Compound; Space group; Case; Method; Remark; Result; lab value
RhPtPd4; C2/m; (001) surface, 12.6 Å film; DFT-HSE06; -; calculated band gap 0.00 eV; -
Mn2Ge; I4/mmm; (001) surface, 12.3 Å film; DFT-r2SCAN; -; largest spin moment on one atom 4.167 μB; -
Cr8Ru; I4/mmm; (110)-oriented surface, t_film = 18.1 Å; DFT (LDA); -; density of states within about 0.2 eV of the Fermi level 1.117 states/eV per atom; -
CaPb2O2Cl2; -; Sb substituting for Pb in a sheet, 1 in 10; DFT-HSE06; -; "lattice constant a 3.898 Å; lattice constant b 12.74 Å; height between the outermost atoms 3.795 Å; mean distance from the doped site to its 3 nearest neighbours 2.134 Å; change in area per atom 0.383 %"; -
Mn2AlSi; I4/mmm; (100)-oriented surface, t_film = 3.7 Å; DFT-HSE06; -; largest spin moment on one atom 3.960 μB; -
Pb4S2SeTe; C2; neutral Pb-on-Te antisite, 32-atom cell, from the pure elements; TM; doubtful: it includes the strain energy of another functional's geometry; formation energy 2.47 eV; -
Pd2In; Pnma; (010)-oriented surface, t_film = 8.4 Å; DFT-r2SCAN; -; "mean distance to the nearest neighbour 2.707 Å; distance between the film's outermost nuclei 6.537 Å; shortest distance between two atoms 2.680 Å"; -
Ba2PdTe; Imma; -; PET-OMAD-S+D3(BJ) (machine-learned potential); -; volume 35.8 Å³/atom; -
HfTaGe; I4/mmm; Pb substituting for Ge, 1 in 10; DFT-PBEsol; -; substitution energy 2.23 eV; -
Ni2SiO4; Fd-3m; Nb substituting for Si, 1 in 4; DFT-PBEsol; -; "net spin moment of the cell 15 μB; largest spin moment on one atom 1.518 μB"; -
BaCo2P2O8; P-3; neutral P vacancy defect (VP), simulation box of 39 atoms; DFT-PBEsol; -; "net spin moment of the cell 23 μB; largest spin moment on one atom 2.645 μB"; -
Rh6B2Sn3Bi2; P-62m; neutral B vacancy (site 2 of 2), 26-atom cell; r²SCAN+SOC; -; density of states within about 0.4 eV of the Fermi level 0.400 states/eV per atom; -
indium(III) sulfide; Cm; two-dimensional crystal, 2 layers thick; r²SCAN+D3(BJ); doubtful; electron affinity 5.30 eV; -
Cs2CaZn2Se2S2; C2/m; -; PBE0; -; calculated band gap 3.72 eV; -
Ti3Se4STe; Cm; -; rev-vdW-DF2; -; formation energy -1.13 eV/atom; -
UO2Br; Cmcm; two-dimensional crystal, 2 layers thick; rev-vdW-DF2+U; -; net magnetic moment 0.25 μB/atom; -
titanium orthosilicate; Pmmm; -; DFT-r2SCAN; -; "lattice constant a 2.803 Å; lattice constant b 6.254 Å; lattice constant c 6.289 Å; density 4.217 g/cm³; mean distance to the nearest neighbour 1.834 Å; mean distance from Ti to its 6 nearest neighbours 1.917 Å"; -
HfSeH2; R3m; neutral Hf vacancy defect (VHf), simulation box of 32 atoms; DFT-r2SCAN; doubtful; "net spin moment of the cell 0.444 μB; largest spin moment on one atom 0.140 μB"; -
CuMoO4-III; P-1; H substituting for O (next to 1 Mo), 1 in 16; DFT-HSE06; not the ground state; "calculated widest gap near the Fermi level 1.892 eV; calculated gap between filled and empty levels 0.000 eV; net spin moment of the cell 3 μB; largest spin moment on one atom 0.707 μB"; -
SrPd2Au4; I4/mmm; neutral Pd vacancy defect (VPd), simulation box of 28 atoms; DFT-r2SCAN; -; "mean outward shift of the defect site's first shell of neighbours -0.015 Å; largest shift of a host atom 0.110 Å"; -
Bi2Sn3As6; Cm; V substituting for Sn (site 3 of 3), 1 in 9; DFT-PBEsol; -; substitution energy 1.00 eV; -
copper germanate; C2/m; two-dimensional crystal, layer number N = 1; r²SCAN+D3(BJ); not the ground state; calculated band gap 1.24 eV; bulk CuGeO3 (Pmma): optical gap 3.5 eV (roughly, at an unstated temperature, from the absorption edge)
Cs6P2Se5S; Cm; -; SevenNet-0 (machine-learned potential); -; volume 40.8 Å³/atom; -
Pt7Ni2; P-31m; Au atom occupying a Ni lattice site (AuNi), 1 out of 6; DFT-r2SCAN; -; "density of states within about 0.4 eV of the Fermi level 0.942 states/eV per atom; spin polarisation near the Fermi level -25.42 %; net spin moment of the cell 11.49 μB; largest spin moment on one atom 1.257 μB"; -
Cu2GeS2Se; Imm2; -; SevenNet-0 (machine-learned potential); -; lowest optical phonon at the zone centre (negative if imaginary) 61.84 cm⁻¹; -
TaNi4Cu; F-43m; Al substituting for Ni, 1 in 16; r²SCAN+rVV10; doubtful: it includes the strain energy of another functional's geometry; substitution energy -0.53 eV; -
Mn4AlC2As; P-6m2; (11-20)-oriented surface, t_film = 7.3 Å; DFT-PBEsol; -; work function 4.51 eV; -
SrScAgSSe2; Cmcm; -; DFT-PBEsol; -; bulk modulus 59 GPa; -
Ti3Ga; Pmmn; (100)-oriented surface, t_film = 9.2 Å; HISS; -; work function 4.52 eV; -
Sr2Ag2In; P4/mbm; -; PET-MAD-S 1.6 (machine-learned potential); -; lowest optical phonon at the zone centre (negative if imaginary) 33.86 cm⁻¹; -
SrZnSbF; P4/nmm; neutral F vacancy defect (VF), simulation box of 32 atoms; DFT-r2SCAN; -; "mean outward shift of the defect site's first shell of neighbours 0.088 Å; largest shift of a host atom 0.088 Å"; -
Sr2AsCl; R-3m; (11-20)-oriented surface, t_film = 8.9 Å; DFT-HSE06; -; electron affinity 2.32 eV; -